{"compound": "Ca2LaRuO6", "space_group": "R-3", "system": "on the lattice of Ba2LaRuO6", "method": "MACE-MPA-0 (machine-learned potential)", "G_H [GPa]": 41.04, "E_VRH [GPa]": 99.09, "c11 [GPa]": 116.4, "c12 [GPa]": 35.13, "c13 [GPa]": 20.62, "c33 [GPa]": 122.2}
{"compound": "TiP", "space_group": "P-6m2", "method": "PBEsol", "total magnetic moment per atom [Bohr magnetons per atom]": 0.4}
{"compound": "LaTe3", "system": "sheet", "method": "PBE+D3", "work function Φ [eV]": 5.3}
{"compound": "LaNiLi", "space_group": "P-62m", "system": "uniaxially strained by -3.6% along [0001], zero transverse strain", "method": "PBE+SOC", "calculated energy band gap [eV]": 0.0}
{"compound": "MoReSn2Te8", "space_group": "P3m1", "method": "LDA", "total magnetic moment per atom [Bohr magnetons per atom]": 0.0}
{"compound": "C15 TaV2", "system": "+1.6% uniaxial strain parallel to [111]", "method": "LDA", "mean density of states in a window of roughly ±0.2 eV centred on E_F [states/eV per atom]": 1.266}
{"compound": "BiFeO3", "space_group": "R3m", "system": "at 12 GPa", "observed": "BiFeO3 (perovskite): saturation moment per atom 0.01 μB (in a saturating field, 5 K, weak ferromagnetism of canted antiferromagnet, epitaxial film, SQUID magnetometry)", "method": "r2SCAN", "total magnetic moment per atom [Bohr magnetons per atom]": 0.7}
{"compound": "VFe2Al", "space_group": "Fm-3m", "method": "revPBE", "remark": "doubtful", "mean density of states in a window of roughly ±0.2 eV centred on E_F [states/eV per atom]": 0.088}
{"compound": "HfSn2SiO8", "space_group": "Pmmm", "method": "SevenNet-0 (machine-learned potential)", "G_H [GPa]": 93.56, "E_VRH [GPa]": 244.4, "Poisson's ratio (Voigt–Reuss–Hill average)": 0.306, "longitudinal acoustic velocity (polycrystalline average) [km s⁻¹]": 6.974, "polycrystalline shear wave velocity [km s⁻¹]": 3.688, "Debye temperature (elastic) [K]": 543.6}
{"compound": "HfCoPdSi2", "space_group": "I-4m2", "method": "MACE-MPA-0 (machine-learned potential)", "c44 [GPa]": 74.93}
{"compound": "Zn2SeTe", "space_group": "P3m1", "system": "at 8 GPa", "method": "PBEsol", "a-axis lattice constant [angstrom]": 3.977, "lattice constant c [angstrom]": 6.575, "density [g cm⁻³]": 6.219, "average nearest-neighbor distance [angstrom]": 2.403, "minimum distance from Zn to its nearest neighbors [angstrom]": 2.356, "longest Zn bond length in the first coordination shell [angstrom]": 2.534}
{"compound": "ZrGeSi2O8", "space_group": "C2/m", "method": "SevenNet-0 (machine-learned potential)", "cell volume per atom [Å3/atom]": 10}
{"compound": "GeSi5", "space_group": "P-3m1", "method": "PBEsol", "a-axis lattice constant [angstrom]": 3.850, "lattice constant c [angstrom]": 19.09, "density [g cm⁻³]": 2.887, "average nearest-neighbor distance [angstrom]": 2.361}
{"compound": "Mg2HfO4", "space_group": "Imma", "method": "PBEsol", "density [g cm⁻³]": 5.880, "average nearest-neighbor distance [angstrom]": 2.033, "a-axis lattice constant [angstrom]": 6.047, "lattice constant c [angstrom]": 8.676}
{"compound": "Ni", "space_group": "Fm-3m", "observed": "ordered moment 0.6 μB (for Ni, reduced to saturation at 0 K), transverse speed of sound 3 km/s (isotropic), Debye temperature 450 K (calorimetric, low-temperature limit)", "method": "PBEsol", "largest atomic spin magnetic moment [μ_B]": 0.616, "polycrystalline shear wave velocity [km s⁻¹]": 3.354, "Debye temperature (elastic) [K]": 511.3}
{"compound": "Ge2CSe6", "space_group": "C222", "method": "MACE-MPA-0 (machine-learned potential)", "remark": "doubtful: it relaxed to a cell whose proportions differ from the given one's by over 8%; without LO-TO splitting", "highest Γ-point phonon frequency [cm⁻¹]": 398}